UBC (uranium borocarbide) in Pnma, compare: structure; RPBE against the same structure; RPBE energy relative to the lower-energy structure reported for its trial: 20 meV/atom
BiCuI4 in Imma; r2SCAN+rVV10; relative mass loss Δm/m_0 for the first I removal step: 16.3 %
BiAlSiO5 in C2/c; PBE; calculated band gap: 2.78 eV
Sr2CrSbO6 in C2/m; r2SCAN+U; ρ_calc: 6.03 g/cm^3; E_hull (compound itself excluded from the hull): -49 meV/atom
VBO4 in I-4; r2SCAN+rVV10; calculated band gap: 3.34 eV
KAg4I5 in P3m1; HSEsol; volume per atom: 36.0 A^3/atom
Ca3Fe8Ge2As6 in Amm2; r²SCAN; maximum magnetic moment on an individual atom: 2.79 μB; saturation magnetisation μ_0M_s: 0.00 T; magnitude of the spin polarization at the Fermi level: 0.0 %; energy of the lowest non-ferromagnetic order relative to the ferromagnetic state: -51 meV per magnetic atom
CH3BF2 in P21/m; r2SCAN+D4; volume per atom: 10.4 A^3/atom
Na7Co2O8 in Pm; r²SCAN; volume per atom: 13.4 A^3/atom
TlBO3 in R-3c; r2SCANh; heat of formation: -1.71 eV atom⁻¹
RaSr2TeO6 in R3m; r²SCAN; magnetic moment: 0.00 Bohr magnetons per atom
Ca2Ag7 in Cmcm; r²SCAN; volume per atom: 20.4 A^3/atom
KNiO2 in C2/m; r2SCAN+U; volume per atom: 17.2 A^3/atom
Mn2Au in I4/mmm; r²SCAN; maximum magnetic moment on an individual atom: 3.99 μB; saturation magnetisation μ_0M_s: 0.00 T; magnitude of the spin polarization at the Fermi level: 0.0 %; energy of the lowest non-ferromagnetic order relative to the ferromagnetic state: -393.6 meV per magnetic atom [experiment: ordered moment 4.56 μB (single crystal, for Mn, 295 K, single-crystal neutron diffraction)]
Cu3Mo4Te8Br3 in R3; r²SCAN; heat of formation: -0.29 eV atom⁻¹
Tl2PbSb2O5 in Cm, no spin; vdW-DF-cx; calculated band gap: 2.05 eV